GaAl3N4 (space group P3m1, #156), point defect B_Ga, on 1 of 4 sublattice sites
functional: PBEsol
computed largest energy gap near the Fermi level: 3.228 eV
computed occupied-unoccupied gap: 3.228 eV
experiment: Al0.75Ga0.25N (alloy, wurtzite, P63mc): band gap = 5.25 eV (film, 300 K, deep-UV photoluminescence)

Ba3Zr2O7 (space group I4/mmm, #139), point defect V_Zr×, 24-atom supercell
functional: r²SCAN+rVV10
total spin magnetic moment of the cell: 4 μB
maximum local spin moment: 0.865 μB

YInScAlO6 (space group R3, #146), point defect Si_Al, on 1 of 4 sublattice sites
functional: PBEsol
substitution energy: 2.22 eV

(11-20) ZnSiN2 surface (space group P3m1, #156), film 7.7 angstroms in thickness
functional: HSE06@PBE
valence band maximum below the vacuum level: 6.20 eV

Sn2GeSiO8 (space group P2/m, #10)
functional: rigid-ion Morse (force field)
bulk modulus: 253 GPa

MgAgAs-type YAuPb, point defect Y_Pb×, 24-atom supercell
functional: PBEsol
remark: doubtful
density of electronic states g(E) within roughly 0.4 eV on either side of the Fermi level: 0.281 states/eV per atom

RbPb2AsBr2 (space group P-6m2), (11-20) surface, 6.4 Å film
functional: MACE-MPA-0 (machine-learned potential)
surface formation energy: 0.28 J m-2

Ga2S2Te (space group I41md), neutral Li interstitial, 30-atom cell, from the pure elements
functional: MACE-MPA-0 (machine-learned potential)
E_f: -1.48 eV